First-principles data

Q: What does EAM (force field) give for cubic ZrNiCu₄ [F-43m, cubic]?
A: The shear modulus (Hill average) is 54.60 GPa, the Young's modulus (Hill average) is 144.6 GPa, the elastic constant C11 is 194.8 GPa, the elastic constant C12 is 108.2 GPa, the elastic constant C44 is 63.73 GPa and the Poisson's ratio (Hill average) is 0.324.

Q: What does PET-OMat-S (machine-learned potential) give for rhombohedral Li₃NbS₃Te [R3m, rhombohedral] (+1% biaxial strain parallel to (0001))?
A: The energy relative to the unstrained cell is 0.301 meV/atom and the mean in-plane stress, positive in tension is 0.162 GPa.

Task: estimate the MS2 result for tetragonal CaFe₂Al₃ [P4/mmm, tetragonal] ([110], [001] shear strain component = +3.38%).
Answer: net moment 0.70 μB/atom

Q: What does SOGGA give for tetragonal YNiHgSn₂ [I-4m2, tetragonal]?
A: The lowest optical phonon at the zone centre (negative if imaginary) is -36.80 cm⁻¹.

Task: estimate the HSE06 result for orthorhombic K₂Pd₃Se₄ [Fmmm, orthorhombic].
Answer: density 4.955 g/cm³, mean distance to the nearest neighbour 2.711 Å, lattice constant a 6.437 Å, lattice constant b 10.98 Å, lattice constant c 13.53 Å and mean distance from the K site to its 17 nearest neighbours 3.804 Å

Q: What does r2SCAN-L give for tetragonal LaAg₂GeSi [I4mm, tetragonal] (+2.4% biaxial (001) strain at constant perpendicular cell length)?
A: The density of states within about 0.2 eV of the Fermi level is 0.283 states/eV per atom, the energy relative to the unstrained cell is 12.31 meV/atom and the mean in-plane stress, positive in tension is 4.082 GPa.

Q: What does GGA-PBEsol give for IrPtAl2 [Cmmm]?
A: The energy of formation is -0.93 eV/atom.

Task: estimate the SOGGA result for tetragonal ScPt₂In [P4/mmm, tetragonal].
Answer: volume 17.1 Å³/atom

Q: What does GGA-PBEsol give for Pt8Ga [I4/mmm]?
A: The lowest optical phonon at the zone centre (negative if imaginary) is 84.60 cm⁻¹.

Q: What does r2SCAN+D3(BJ) give for rhombohedral PtTe [R-3m, rhombohedral] (under uniaxial strain of -1.2% in the [1-100] direction)?
A: The volume is 22.8 Å³/atom.
Experimentally, unstrained PtTe (R-3m) has a volume of 22.65 Å³/atom (diffraction).

Q: What does HSE06 give for cubic Pb₂AlTaO₆ [Fm-3m, cubic] (-3% biaxial strain parallel to (001))?
A: The theoretical band gap is 3.43 eV.

Task: estimate the GGA-PBEsol result for Rb5Na3S4 [Pm].
Answer: hole mass (harmonic mean over directions) 2.249 m_e, shear modulus (Hill average) 9.62 GPa, Young's modulus (Hill average) 24.98 GPa, Poisson's ratio (Hill average) 0.298 and longitudinal speed of sound in a polycrystal 3.399 km/s

Task: estimate the HSE06+D3 result for rhombohedral Cu₂ZrCl₆ [R-3, rhombohedral].
Answer: volume 24.4 Å³/atom

Q: What does r²SCAN give for MgHgSn2P4 [I-4] (-0.8% uniaxial strain along [001])?
A: The energy relative to the unstrained cell is 0.257 meV/atom and the uniaxial stress, positive in tension is -0.405 GPa.

Q: What does RPA@r2SCAN give for tetragonal TiRh₂Ni [P4/mmm, tetragonal]?
A: The energy of formation is -0.56 eV/atom.

Q: What does HSE06 give for hexagonal RbKNaAs [P6₃mc, hexagonal] (lattice fixed to that of RbKNaSb)?
A: The theoretical smallest direct gap is 0.385 eV.

Task: estimate the HSE06 result for post-perovskite MgGeO3 [Cmcm] (-2% biaxial strain in the (010) plane).
Answer: theoretical smallest direct gap 5.139 eV
As measured, unstrained MgGeO3 (Pbca) has an optical gap of 5.68 eV (polycrystal, 295 K, diffuse reflectance).

Task: estimate the evGW0@r2SCAN result for trigonal GeSi₂ [P-3m1, trigonal] (+3% biaxial strain parallel to (0001)).
Answer: theoretical band gap 0.87 eV

Task: estimate the r²SCAN result for Ti5Nb [P6/mmm] (remark: doubtful: the cell and its end members may not have kept one structure).
Answer: energy of mixing from Ti and Nb in the P6/mmm structure 21.74 meV/atom

Task: estimate the PET-MAD-S 1.6+D3(BJ) (machine-learned potential) result for YZnPO [R-3m] (+6.75% shear strain between [1-100] and [11-20]).
Answer: lowest optical phonon at the zone centre (negative if imaginary) 86.68 cm⁻¹

Task: estimate the GGA-PBEsol result for tetragonal CaAl₂Te₄ [P4/nbm, tetragonal] (-1% biaxial strain parallel to (001)).
Answer: volume 29.7 Å³/atom

Q: What does HSE06 give for ZrZnSn2 [P4/mmm] (at 1.5 GPa)?
A: The theoretical band gap is 0.00 eV.

Q: What does DSH give for monoclinic LiAg₂Ga₃O₆ [C2/m, monoclinic]?
A: The theoretical band gap is 3.38 eV.

Q: What does GGA-PBEsol give for trigonal ordered ZnS₀.₃₇₅Se₀.₁₂₅Te₀.₅ [P3m1, trigonal] (remark: without LO-TO splitting)?
A: The top optical phonon is 323 cm-1.